Computed values

- Cu3Au-type Cu3Pt: LDA formation energy -0.12 eV per atom; vs experiment: formation enthalpy = -43.2 kJ/mol
- ordered In0.5Ga0.25Al0.25Sb in Pmm2: PBEsol average volume per atom 31.4 Å³/atom
- Ni2HfSi2 in I4/mmm: PBE unit-cell edge length a 3.753 Å, c lattice constant 9.690 Å, crystal density 8.566 g/cm^3, average nearest-neighbor distance ⟨dNN⟩ 2.391 Å
- Fe2OS in R-3m, at the lattice parameters of Co2OS: PBE average nearest-neighbor distance ⟨dNN⟩ 2.198 Å, avg. NN distance at the Fe site (6 neighbors) 2.250 Å